Simulation summary

compound & space group & functional & bulk modulus B$_0$ [GPa] & experimental value \\
\hline
ordered Sn$_{0.5}$Si$_{0.5}$HfO$_4$ & P$\bar{1}$ & SevenNet-l3i5 (machine-learned potential) & 206 & - \\
ZnSiN$_2$ & P3m1 & DFT-PBE & 167 & - \\
Sc$_3$InAlGaN$_6$ & Cm & DFT-r2SCAN & 215 & - \\
ordered AlAs$_{0.5}$Sb$_{0.5}$ & R3m & DFT-PBEsol & 61 & - \\
KNaI2 & R-3m & DFT-PBEsol & 15 & - \\
monoclinic InAlGa₄N₆ & Cm & PET-MAD-S 1.6 (machine-learned potential) & 184 & - \\
rock-salt YN & - & DFT-PBE & 159 & - \\
PdPtGe$_2$ & Pmn2$_1$ & SevenNet-l3i5 (machine-learned potential) & 121 & - \\
MgZn$_2$Si$_2$GeP$_6$ & Cm & SevenNet-l3i5 (machine-learned potential) & 59 & - \\
chalcopyrite CdGeAs$_2$ & - & DFT-PBEsol & 62 & bulk modulus = 69.9 GPa (from the measured elastic constants of Hailing et al. 1982) \\
YNbO4 & P21 & MACE-MPA-0+D3(BJ) (machine-learned potential) & 133 & - \\
NiCu2Al3 & P-3m1 & DFT-PBEsol & 144 & - \\
AgCuAl3 & P3m1 & DFT-PBEsol & 101 & - \\
ordered Sn$_{0.25}$Si$_{0.75}$C & R3m & PET-OMAD-S (machine-learned potential) & 185 & - \\
WSiC2 & P3m1 & DFT-PBE & 223 & - \\
ZrMoCS & P-6m2 & PET-OMAD-S (machine-learned potential) & 185 & - \\
TeSe$_5$ & C2 & DFT-PBE & 12 & - \\
NiCuSi & F$\bar{4}$3m & DFT-PBEsol & 160 & - \\
CdZnTe2 & Cm & DFT-r2SCAN & 45 & - \\
HgTeWO$_6$ & P$\bar{4}$2$_1$m & DFT-PBE & 41 & - \\
CuAu-ordered GaSb$_{0.5}$As$_{0.5}$ & - & MACE-MPA-0 (machine-learned potential) & 51 & - \\
ordered ZnSe$_{0.5}$Te$_{0.5}$ & P$\bar{4}$m2 & DFT-r2SCAN & 56 & - \\
HfTi2N3 & P-3m1 & SevenNet-l3i5 (machine-learned potential) & 267 & - \\
Ta$_5$NbHgSn & Pmm2 & SevenNet-l3i5 (machine-learned potential) & 182 & - \\
B2 ScRu & Pm$\bar{3}$m & DFT-r2SCAN & 151 & - \\
RbAg2I3 & Cmcm & PET-OMAD-S (machine-learned potential) & 11 & - \\
Ni$_3$AuIn$_2$ & I4mm & MACE-MPA-0 (machine-learned potential) & 94 & - \\
Mn2Fe2Ni7Pt5 & I-42m & PET-OMat-S (machine-learned potential) & 169 & - \\
Al$_4$Sb$_2$AsBi & I$\bar{4}$2m & PET-OMAD-S (machine-learned potential) & 51 & - \\
zinc-blende GaN & - & DFT-r2SCAN & 197 & GaN (hexagonal, P63mc): bulk modulus = 210 GPa (Voigt average of measured single-crystal stiffnesses) \\
zinc-blende GaP & F-43m & PBEsol+D3 & 90 & bulk modulus = 88 GPa (zincblende) \\
Mn3InC & Pm-3m & PET-OMat-S (machine-learned potential) & 112 & - \\